DFT results

Task: estimate the r2SCAN result for LaAl2B2 [P-3m1].
Answer: ρλ along the c-axis 13.32 10⁻¹⁶ Ω m²

Task: estimate the PBEsol result for chalcopyrite silver aluminum ditelluride (+1.6% equibiaxial strain in (110), other strain components zero).
Answer: calculated bandgap energy 0.98 eV
As measured, unstrained AgAlTe2 (I-42d) has a band gap of 2.27 eV (300 K, room-temperature measurement quoted from Tell et al.).

Task: estimate the PBEsol result for cubic Rb$_6$OTe$_2$ [Fm$\bar{3}$m] (constrained to the Cs$_6$OTe$_2$ lattice) (remark: doubtful).
Answer: direction-averaged optical dielectric constant 4.334 and directionally averaged long-wavelength refractive index 2.082

Q: What does LDA give for rhombohedral AuBa [R$\bar{3}$m] (remark: doubtful)?
A: The electronic density of states near the Fermi level (within about 0.2 eV) is 0.668 states/eV per atom, the mean Fermi speed is 3.570 10⁵ m/s, the ħω_p (directional average) is 3.007 eV and the free-carrier plasma energy in the c direction is 3.018 eV.

Task: estimate the optB88-vdW result for tetragonal GaZnHf$_2$ [P4/mmm].
Answer: cell volume per atom 18.1 A^3/atom

Task: estimate the OFR2 result for tetragonal ScMgNO [P4/mmm].
Answer: cell volume per atom 10.5 A^3/atom

Q: What does HSE06 give for rhombohedral SnBi$_2$CaO$_6$ [R3]?
A: The C33 is 81.28 GPa, the C44 is 28.09 GPa, the Poisson's ratio ν$_H$ in the Hill approximation is 0.290, the longitudinal wave velocity of the polycrystalline aggregate is 3.648 km s⁻¹, the speed of sound (shear waves, polycrystal) is 1.985 km s⁻¹ and the Debye temperature (elastic) is 267.1 K.

Q: What does optB88-vdW give for trigonal SnPb$_5$S$_5$Te [P3m1] (-1% biaxial strain parallel to (11$\bar{2}$0))?
A: The electronic density of states near the Fermi level (within about 0.4 eV) is 0.058 states/eV per atom.

Q: What does PBEsol give for BaMoAsO6 [P312] (remark: doubtful)?
A: The enthalpy of formation is -2.06 eV per atom.

Task: estimate the mBEEF result for orthorhombic GaZnScGe [Pmmm].
Answer: cell volume per atom 16.7 A^3/atom

Task: estimate the vdW-DF3-opt2 result for tetragonal Ag$_2$Au$_2$ZrScMg$_2$ [P$\bar{4}$m2].
Answer: electronic density of states near the Fermi level (within about 0.2 eV) 0.609 states/eV per atom

Q: What does HSE06 give for rhombohedral In$_2$YNaCl$_6$ [R3] (remark: doubtful)?
A: The electron effective mass is 0.69 mₑ.

Task: estimate the HSE06 result for monoclinic yttrium orthoniobate (YNbO$_4$) [P2/c] (uniaxial strain ε = +1.2% along [100]).
Answer: lattice parameter along the a axis 5.157 angstrom, lattice parameter b 5.414 angstrom, cell length c 5.279 angstrom, volumetric mass density 5.573 g cm⁻³, average nearest-neighbour interatomic distance 1.963 angstrom and minimum first-shell distance around O 1.848 angstrom
When unstrained YNbO4 (β-fergusonite, C2/c) is measured, the density is 5.57 g/cm³ (calculated from cell).

Task: estimate the RS-DDH result for monoclinic BiSbSTe$_2$ [Cm] (uniaxial strain ε = +2% along [010]).
Answer: calculated bandgap energy 0.52 eV

Task: estimate the r²SCAN+D4 result for monoclinic Al$_4$SeS$_5$ [Cm] (remark: doubtful: it includes the strain energy of another functional's geometry).
Answer: enthalpy of formation -1.24 eV per atom

Task: estimate the PBEsol result for triclinic MoLuO$_4$Br [P$\bar{1}$] (uniaxial strain ε = -0.8% along [001]) (remark: without LO-TO splitting).
Answer: highest optical phonon frequency at Γ 945 cm⁻¹

Q: What does r²SCANh+SOC give for PbGe₂SSeTe [I4mm, tetragonal]?
A: The cell volume per atom is 26.0 A^3/atom.

Task: estimate the r2SCAN result for tetragonal Ga$_2$ZnNiLa [I$\bar{4}$m2] (remark: without LO-TO splitting).
Answer: highest optical phonon frequency at Γ 227 cm⁻¹

Q: What does rVV10 give for tetragonal Nb$_2$HfO$_4$ [I4$_1$/amd] (constrained to the HfV$_2$O$_4$ lattice)?
A: The calculated bandgap energy is 0.00 eV.

Task: estimate the PET-MAD-S 1.6 (machine-learned potential) result for trigonal Mo$_4$W$_3$Nb$_2$ [P$\bar{3}$m1] (-0.5% biaxial strain parallel to (0001)).
Answer: energy relative to the unstrained structure 0.827 meV/atom and mean in-plane stress σ$_∥$ (positive = tensile) -1.630 GPa

Q: What does r2SCAN give for hexagonal TlY$_2$RbTe$_4$ [P$\bar{6}$m2]?
A: The electron effective mass is 0.57 mₑ.

Q: What does r2SCAN give for orthorhombic SnTa$_5$ [Cmmm]?
A: The cell volume per atom is 18.4 A^3/atom.

Task: estimate the rVV10 result for SnPt3Se8 [C2/m].
Answer: enthalpy of formation -0.35 eV per atom

Task: estimate the HSE06 result for triclinic Zn$_2$HgCd$_3$Se$_6$ [P1] (remark: doubtful: it includes the strain energy of another functional's geometry).
Answer: energy relative to the composition-weighted average of Cd$_2$ZnSe$_3$ and Hg$_2$ZnSe$_3$ in their Imm2 forms 0.350 meV/atom